Calculated properties

Formula	Space group	System	Method	Remark	Result	experimental value
ScLi	P4/nmm, No. 129	superlattice with 2/2 periodicity	PBEsol	-	density of states within about 0.4 eV of the Fermi level 1.329 states/eV per atom	-
FeSeS	P21212, No. 18	superlattice with 2/2 periodicity	PBE	-	bulk modulus 126 GPa	-
NaCl-type HgO	-	-	r²SCAN	-	volume 14.5 Å³ per atom	HgO (Imm2): volume 16.13 Å³/atom (diffraction)
TiHfGe2Si2	F222, No. 22	superlattice with 1/1 periodicity	LAK	doubtful: it includes the strain energy of another functional's geometry	energy of formation -0.28 eV per atom	-
BiSnSbS4	-	2D sheet	LDA	-	calculated smallest direct gap 0.890 eV	-
InNiCuSb	P21, No. 4	superlattice with 2/2 periodicity	PBEsol	-	energy of formation 0.00 eV per atom	-
GaInS2	-	2D sheet, 2L, θ = 180°, S-over-hollow registry	PBE+D3(BJ)	-	calculated smallest direct gap 1.472 eV	-
SnZrS3Se	P3m1, No. 156	-	SevenNet-l3i5+D3(BJ) (machine-learned potential)	-	volume 23.0 Å³ per atom	-